Calculated properties

[r2SCAN+D4] Bi2Ge3Te6 in R-3m: mean atomic volume = 30.4 Å^3/atom; vs experiment: Bi2Ge3Te6 (R3m): volume = 28.37 Å³/atom (diffraction)
[r2SCAN+U] Li3Mo4O8 in P2: mean atomic volume = 10.9 Å^3/atom
[r2SCAN] Mg3Pt6Ga2Bi in I4/mmm: mean atomic volume = 16.7 Å^3/atom
[r2SCAN+rVV10] Sc3AsS3 in Pm-3m: mean atomic volume = 20.5 Å^3/atom
[r2SCAN] LiCu4In in F-43m: mean atomic volume = 13.9 Å^3/atom
[r2SCAN+rVV10] CaMgBe2Te4 in I-4: mean atomic volume = 29.1 Å^3/atom
[optB86b-vdW] Cs2Li4O3 in I4/mmm: mean atomic volume = 14.5 Å^3/atom
[r2SCAN] Li2Be2O3 in P4_32_12: mean atomic volume = 7.5 Å^3/atom
[r2SCAN] Sr5Si2N6 in C2/c: mean atomic volume = 16.6 Å^3/atom
[r2SCAN] La2Au5Ge3 in Ibam: mean atomic volume = 21.3 Å^3/atom
[r2SCAN+rVV10] Ti2Sn2WMoO14 in P-1: mean atomic volume = 11.4 Å^3/atom
[r2SCAN+rVV10] Ga3AsTe3 in R3m: mean atomic volume = 28.4 Å^3/atom
[PBEsol] HfTiCN in R3m: mean atomic volume = 10.8 Å^3/atom
[r2SCAN+rVV10] Zn4In3Ge4Te12 in P3m1: mean atomic volume = 28.3 Å^3/atom
[r2SCAN+rVV10] Ti5Os8Sn3 in Pm-3m: mean atomic volume = 15.2 Å^3/atom
[r2SCAN+rVV10] Y3Nb2CTe3 in P4/mmm: mean atomic volume = 23.0 Å^3/atom